Simulation summary

With WC, we obtain for GaAl₃Cr (R3̄m, No. 166) a theoretical energy gap of 0.00 eV.

With DFT-LDA, we obtain for AlZr₆Mg (P4/mmm, No. 123) a theoretical energy gap of 0.00 eV.

With DFT (PBEsol), we obtain for RhMn₃ (Pm3̄m, No. 221) a theoretical energy gap of 0.00 eV.

Calculations on Ga₂Ni₂La (I4/mmm, No. 139) (with the lattice vectors of LaAg₂Ga₂) with revTPSS yield a theoretical energy gap of 0.00 eV.

With LC-ωPBE, we obtain for gallium orthophosphate (GaPO₄) (Cmcm, No. 63) (with the lattice vectors of GaVO₄) a theoretical energy gap of 10.14 eV. Measurements on unstrained GaPO4 (P3121) find a band gap of 7.1 eV.

With HSE06 hybrid DFT, we obtain for NaB2NbO6 (R-3) a theoretical energy gap of 4.92 eV.

With r²SCAN+SOC, we obtain for CoRhMo₂ (Pmmm, No. 47) (+3.6% [001] uniaxial strain) a theoretical energy gap of 0.00 eV.

Calculations on brookite titania (+1.6% strain along the [001] axis, no transverse cell relaxation) with M05-2X yield a theoretical energy gap of 7.38 eV. Experimentally, unstrained TiO2 (brookite, Pbca) has a band gap of 3.1 eV.

With HSE06 hybrid DFT, we obtain for V₄N₂PAs (P6̄m2, No. 187) a theoretical energy gap of 0.00 eV.

With SCAN0, we obtain for AgICl₆ (Fm3̄m, No. 225) a theoretical energy gap of 1.26 eV.

With HSE06 hybrid DFT, we obtain for SrCu3O4 (Cmmm) (-1.5% uniaxial strain along [010], other dimensions held) (remark: doubtful) a theoretical energy gap of 2.67 eV.

With HSE06 hybrid DFT, we obtain for Ti3Sn (Pm-3m) (+0.8% biaxial strain in the (001) plane) a theoretical energy gap of 0.00 eV.